How well do first-principles methods describe C12H36AgBiI12N4 (P-1)?

### Volume
| source | value | notes |
|---|---|---|
| r²SCAN+rVV10 | 14.74 Å³/atom | calculated |
| measured | 14.88 Å³/atom | 100 K, diffraction |